Calculated properties

PBEsol gives Cu3Au-type AuAg3 a density of 12.96 g/cm³, a mean distance to the nearest neighbour of 2.868 Å, a lattice constant a of 4.056 Å and a mean distance from the Ag site to its 12 nearest neighbours of 2.868 Å. LDA predicts that SnSi7 in P21/m (+0.8% uniaxial strain along [001]) has a volume of 21.3 Å³ per atom. r2SCAN gives HfSnZr2O6Te2 in Fmm2 a volume of 19.4 Å³ per atom. PBEsol0 gives InAlO3 in P6_3/mmc a calculated band gap of 4.64 eV. As measured, Lu2O3 (I213) has a volume of 14.02 Å³/atom (diffraction). PET-OMat-S (machine-learned potential) predicts that lutetium sesquioxide in P-3m1 has a volume of 12.7 Å³ per atom. SevenNet-0+D3(BJ) (machine-learned potential) predicts that Sc2GaAlO6 in R3 has a lowest optical phonon at the zone centre (negative if imaginary) of 184.9 cm⁻¹. LDA gives face-centered cubic aluminium (under biaxial strain of -3.6% in the (110) plane) a density of states at the Fermi level of 0.394 states/eV per atom and a mean Fermi velocity of 14.73 10⁵ m/s. SevenNet-0 (machine-learned potential) predicts that ScTlS2 in P63/mmc (+1.8% shear strain between [0001] and [1-100]) has an energy relative to the unstrained cell of 0.276 meV/atom and a shear stress of 0.212 GPa. PBEsol gives a 2D form of ordered WSe0.5S1.5 (remark: doubtful) an electron affinity of 3.40 eV. r2SCAN gives WMo7N8 in P3m1 a lattice constant a of 5.738 Å, a lattice constant c of 5.642 Å, a density of 9.987 g/cm³, a mean distance to the nearest neighbour of 2.140 Å, a shortest distance from N to its first shell of neighbours of 2.113 Å and a longest distance from N to its first shell of neighbours of 2.219 Å. PBEsol predicts that ZrSiC2 in R3m (uniaxially strained by +1.5% along [0001]) (remark: doubtful) has a static dielectric constant of 21.3. PBEsol predicts that Pb2HfSnO6 in I4mm (6 GPa) has a lattice constant a of 5.730 Å, a lattice constant c of 8.166 Å, a density of 10.00 g/cm³, a mean distance to the nearest neighbour of 2.118 Å, a shortest distance from O to its first shell of neighbours of 1.982 Å and a longest distance from O to its first shell of neighbours of 2.116 Å. In the lab, Mo2Se3Te (alloy, P63/mmc) shows an optical gap of 1.42 eV (1 layer, photoluminescence peak). GLLB-SC gives Mo2Se3Te in P3m1 (-2.4% biaxial strain in the (0001) plane) a calculated smallest direct gap of 1.448 eV. PBEsol predicts that Ba2SrTi3O9 in Pm (under biaxial strain of +2.4% in the (001) plane) (remark: doubtful) has a hole mass (harmonic mean over directions) of 1.198 m_e. Experiment gives CsCl (Fm-3m) a volume of 43.24 Å³/atom (diffraction). LDA predicts that rock-salt caesium chloride has a volume of 38.8 Å³ per atom. PBE gives ordered Cd0.5Zn0.5Se in R3m a shear modulus (Hill average) of 19.46 GPa, a Young's modulus (Hill average) of 51.58 GPa, an elastic constant C11 of 77.39 GPa, an elastic constant C12 of 34.50 GPa and an elastic constant C13 of 31.99 GPa. PET-OMat-S (machine-learned potential) predicts that CdCu3S4 in P3m1 has a lowest optical phonon at the zone centre (negative if imaginary) of 32.46 cm⁻¹. r2SCAN gives Ba2LaMn3O7 in Pmmm a net magnetic moment of 1.00 μB per atom. rVV10 predicts that ordered WSe0.5Te1.5 in P3m1 ((0001) biaxial strain, ε_∥ = +3.6%, ε_⊥ = 0) has a lowest optical phonon at the zone centre (negative if imaginary) of 17.36 cm⁻¹. SevenNet-l3i5 (machine-learned potential) gives Si8C5Ge3 in Pm a formation energy of 0.25 eV per atom. SevenNet-l3i5 (machine-learned potential) gives CuFe5Se6 in P-3m1 a bulk modulus of 90 GPa. PET-OMat-S (machine-learned potential) predicts that Sc2AlN3 in I4/mmm has a volume of 10.7 Å³ per atom. When ThCo5 (P6/mmm) is measured, the volume is 14.43 Å³/atom (diffraction). PBEsol gives CaCu5-type ThCo5 a volume of 13.5 Å³ per atom. Experimentally, Ag (Fm-3m) has a bulk modulus of 101.2 GPa (single crystal, from literature single-crystal elastic constants). LDA predicts that Ag in Fm-3m has a bulk modulus of 139 GPa.